Computed values

r²SCAN gives the (11-20) surface of Mg2CdZnSe4 (P3m1) (10.4 Å film) a calculated minimum direct energy gap of 2.490 eV.
GGA-PBEsol predicts that the (110) face of ordered Hf0.8Ti0.2Zn (P4/mmm) (thickness t = 9.1 Å) has a WF of 4.28 eV.
PBEsol+D3 predicts that As2In5SbSnTe (P1) (remark: doubtful: it includes the strain energy of another functional's geometry) has a ΔE_mix vs. P1 In5SnSb3Te and P1 In5SnAs3Te of 2.423 meV/atom.
MACE-MPA-0 (machine-learned potential) predicts that a substitutional Ga impurity at the Zn site in Ba2CuO4Zn (P4/mmm) (1 of 4 replaced) (remark: doubtful) has an energy of substitution of -0.08 eV.
Experimentally, undoped Ga2O3 (β, monoclinic) has a band gap of 4.6 eV (direct, approximate). PBEsol+D3(BJ) predicts that a neutral Ga vacancy defect (site 1 of 2) in gallium sesquioxide (Ga2O3) (Ia-3) (simulation box of 40 atoms) has a calculated maximum bandgap in the neighbourhood of the Fermi energy of 2.050 eV and a calculated E_gap (HOMO-LUMO) of 0.188 eV.
HSE predicts that Rh substituting for Cd in Cu2CdGeTe4 (I-42m) (1 in 4) has a calculated E_gap (HOMO-LUMO) of 0.000 eV.
LDA gives CoGeIrMn (F-43m) a D(E) averaged from about 0.4 eV below to about 0.4 eV above EF of 0.515 states/eV per atom, a spin polarization P close to the Fermi level of 10.25 % and a max. atomic spin moment ms of 3.157 μB.
optB88-vdW gives TiSi3C4 (Cm) (remark: doubtful) an effective mass of electrons of 0.71 m₀.
When undoped CuSiO3 (dehydrated dioptase, R-3) is measured, the band gap is 3.52 eV (powder, 300 K, UV-VIS reflectance). HSE gives a substitutional Nb impurity at the Si site in copper(II) metasilicate (CuSiO3) (Pmma) (1 of 8 replaced) (remark: not the ground state) a calculated maximum bandgap in the neighbourhood of the Fermi energy of 3.070 eV, a calculated E_gap (HOMO-LUMO) of 0.032 eV, a M_tot per cell of 7 μB and a max. atomic spin moment ms of 0.767 μB.
TASK predicts that the (010) face of HOSeY (P21/m) (thickness t = 17.8 Å) has a CBM depth below vacuum of 1.19 eV.
GGA-PBEsol predicts that C12MoNb4Ta19 (P3m1) has a D(E) averaged from about 0.4 eV below to about 0.4 eV above EF of 0.331 states/eV per atom.
LDA predicts that Fe4NiPt5 (P4/mmm) has a D(E) averaged from about 0.4 eV below to about 0.4 eV above EF of 2.051 states/eV per atom, a spin polarization P close to the Fermi level of -1.51 % and a max. atomic spin moment ms of 0.223 μB.
GGA-PBEsol predicts that the (10-10) face of Fe6Ge2P (P-62m) (thickness t = 10.9 Å) has a WF of 4.73 eV.
When undoped LaGaO3 (Pnma) is measured, the band gap is 4.4 eV. r²SCAN gives a substitutional Cu impurity at the Ga site in orthorhombic lanthanum gallium oxide (1 of 8 replaced) a calculated maximum bandgap in the neighbourhood of the Fermi energy of 2.787 eV and a calculated E_gap (HOMO-LUMO) of 1.169 eV.
r2SCAN+SOC predicts that GaGeInTe3 (P3m1) has a D(E) averaged from about 0.4 eV below to about 0.4 eV above EF of 0.367 states/eV per atom.
r²SCAN predicts that a substitutional Re impurity at the Ge site in scheelite-type zirconium orthogermanate (1 of 8 replaced) (remark: doubtful: two programs disagree under PBEsol) has a max. atomic spin moment ms of 0.505 μB.